First-principles data

## Mg3Ti2Ru intermetallic in P4/mmm, tetragonal
GGA-PBEsol results
remark: without LO-TO splitting
highest optical phonon frequency at Γ: 285 cm⁻¹

## AgInGeSe4 in I-4, +1.5% uniaxial strain along [001]
LDA results
remark: without LO-TO splitting
highest optical phonon frequency at Γ: 272 cm⁻¹

## rhombohedral iron(III) fluoride in R-3c, rhombohedral
HSE results
remark: not the ground state
maximum zone-centre vibrational frequency of the computational cell: 657.5 cm⁻¹
maximum local spin moment: 4.318 Bohr magnetons
experimental value: ordered moment 4.45 μB (rhombohedral, for Fe, neutron diffraction)

## Rb2Na2HfS4 (rubidium sodium hafnium sulfide) in C222, orthorhombic
HLE17 results
hole conductivity effective mass (directional harmonic mean): 2.447 m₀

## Nb2TaRh in P4/mmm
GGA-PBEsol results
DOS within ~0.2 eV of EF: 0.907 states/eV per atom
average band velocity magnitude at EF: 3.702 10⁵ m/s
Voigt–Reuss–Hill shear modulus: 50.96 GPa
E_VRH: 141.8 GPa
stiffness matrix element C11: 265.3 GPa
stiffness matrix element C12: 231.2 GPa

## MgTi2Rh3 in P4/mmm
r²SCAN+SOC results
theoretical E_gap: 0.0 eV

## KCaI2Br in P1, triclinic, +3% biaxial strain parallel to (001), zero out-of-plane strain
r²SCAN results
lowest zone-center optical phonon frequency (negative if imaginary): 31.76 cm⁻¹
mean clamped-ion dielectric constant: 2.794
static refractive index n(0) averaged over directions: 1.672

## rock-salt CaTe in Fm-3m, +4.5% biaxial strain in the (110) plane
OFR2 results
V/N: 33 Å³/atom
experimental value: unstrained CaTe (Fm-3m): volume 31.93 Å³/atom (diffraction)

## BaPdSb in P-6m2, on the lattice of BaPdAs
r²SCAN-L results
theoretical E_gap: 0.0 eV

## AgCuTl2S4 (silver copper thallium sulfide) in I-42m, tetragonal
GGA-PBEsol results
compression modulus: 62 GPa

## K2GaYO4 (potassium gallium yttrium oxide) in P2/m, monoclinic
MACE-MPA-0 (machine-learned potential) results
V/N: 15 Å³/atom

## Ga2Al4P3N3 in P3m1, trigonal
HISS results
theoretical E_gap: 0.8 eV

## MgIn2Se2Te2 in P1, triclinic
r²SCAN results
V/N: 33 Å³/atom

## Pb7S2Se3Te2 in R3m, rhombohedral
r²SCAN results
hole conductivity effective mass (directional harmonic mean): 0.982 m₀

## Na2ScSbS4 in P2/m, monoclinic
GGA-PBEsol results
electron effective mass: 0.83 m₀

## WPt2Cu in P4/mmm
PET-OMat-S (machine-learned potential) results
lowest zone-center optical phonon frequency (negative if imaginary): 93.08 cm⁻¹

## CaSc2TiO6 (calcium scandium titanium oxide) in R3, rhombohedral
HSE12 results
theoretical E_gap: 5.7 eV

## YPt5As (yttrium platinum arsenide) in P4/mmm, tetragonal
vdW-DF3-opt2 results
DOS within ~0.2 eV of EF: 0.283 states/eV per atom

## ordered InSb0.25As0.75 in Pm-3m, cubic
PET-OMAD-S (machine-learned potential) results
compression modulus: 58 GPa

## SnGe5 (tin germanide) in P3m1, trigonal, under 3 GPa pressure
SevenNet-l3i5 (machine-learned potential) results
lowest zone-center optical phonon frequency (negative if imaginary): 43.70 cm⁻¹

## AgAuNi10 in C2/m
vdW-DF-cx results
remark: doubtful: it includes the strain energy of another functional's geometry
ΔEf: 0.1 eV per atom

## Cs2BaCd2Se4 (cesium barium cadmium selenide) in C2/m, monoclinic, +1.2% strain applied along the [100] axis
GGA-PBEsol results
ΔE vs. the undeformed cell: 0.617 meV per atom
uniaxial stress (tension positive): 0.478 GPa

## NbPt3 intermetallic in Fmmm, orthorhombic
r²SCAN results
V/N: 16 Å³/atom
experimental value: NbPt3 (P21/m): volume 15.35 Å³/atom (diffraction)

## Zr2PtAl3 intermetallic in P3m1, trigonal, in the Ti2PtAl3 lattice
r²SCAN results
lowest zone-center optical phonon frequency (negative if imaginary): 16.86 cm⁻¹

## CrNi3Zn2 in P4/mmm, on the lattice of MoNi3Zn2
r²SCAN results
remark: without LO-TO splitting
highest optical phonon frequency at Γ: 256 cm⁻¹

## ordered Sr0.5Ca0.5Ag in Fm-3m, cubic
optPBE-vdW results
remark: without LO-TO splitting
highest optical phonon frequency at Γ: 155 cm⁻¹

## Mg2ZnCo2O5 in Imm2
HSE results
ΔEf: -2.0 eV per atom

## BaCaNi intermetallic in P2_1/m, monoclinic, -1% strain applied along the [100] axis
PBEsol+DMFT results
theoretical E_gap: 0.0 eV

## SrAl2Ga2S7 (strontium aluminum gallium sulfide) in P-1, triclinic
r²SCAN results
V/N: 24 Å³/atom

## ordered Ga0.2Al0.8P0.8As0.2 in R3m, rhombohedral
LDA results
ΔEf: -0.6 eV per atom

## Y3Zn2Ga in C2/m
SOGGA11 results
DOS within ~0.4 eV of EF: 0.725 states/eV per atom

## Hf2VW in Fm-3m, on the lattice of Nb2VW
PBEsol+DMFT results
largest paramagnetic-state d-shell local moment at long times: 1.908 Bohr magnetons
largest equal-time local magnetic moment of any d shell: 2.527 Bohr magnetons